ZrGeO$_4$ (zirconium orthogermanate) in Cmmm, #65 by LDA (remark: without LO-TO splitting) => highest Γ-point phonon frequency 799 cm^-1; vs measured: ZrGeO4 (I41/a): highest zone-centre phonon = 802 cm⁻¹ (powder, Raman spectroscopy)
LaYTa$_2$O$_8$ in P2, #3 by PBEsol => formation energy -3.34 eV atom⁻¹
IrCoPb$_2$ in P4/mmm, #123 by PBEsol => cell volume per atom 18.1 Å^3/atom
GeSi$_5$ in P3m1, #156, uniaxially strained by +2.4% along [11-20], zero transverse strain by PBEsol => E(ε) − E(0) 6.310 meV per atom, uniaxial stress (tension positive) 3.993 GPa
MgInAlTe$_4$ in I-4, #82 by r2SCAN => cell parameter a 6.235 Å, lattice constant c 12.35 Å, crystallographic density D$_x$ 4.682 g/cm³, mean distance to the closest neighbouring atom 2.688 Å
MgMnF$_6$ in Fm-3m, #225, parallel magnetic moments by HSE06 => magnetization M 0.38 μ_B/atom
Ca2RuO4 in Cmce by PBEsol => magnetization M 0.17 μ_B/atom
Pb2HfSnO6 in Fm-3m by PBEsol => cell volume per atom 13.7 Å^3/atom
HfPt8 in I4/mmm by PET-OMat-S (machine-learned potential) => formation energy -0.54 eV atom⁻¹
CsCl-type ThBi by r²SCAN+SOC => incompressibility 77 GPa
Bi3SbO2S4 in Cm, at 3 GPa by LDA => hole conductivity effective mass (directional harmonic mean) 1.468 m₀
Ru$_5$Pt$_3$ in C2/m, #12 by PBEsol => mean distance d$_{avg}$ of the 12 nearest atoms from the Ru site 2.699 Å
ordered SrMgSi$_{0.5}$Ge$_{0.5}$ in Pmc2$_1$, #26 by MACE-MPA-0 (machine-learned potential) => formation energy -0.48 eV atom⁻¹
Y$_3$RuSn$_3$Ge$_2$ in P-62m, #189, ε_[1-100] = +0.75%, uniaxial by PET-OMat-S (machine-learned potential) => cell volume per atom 22.7 Å^3/atom
GaAlTe2 in P-6m2 by rev-vdW-DF2 => formation energy -0.35 eV atom⁻¹
Ga$_2$NP in Pmn2$_1$, #31 by WC => formation energy -0.24 eV atom⁻¹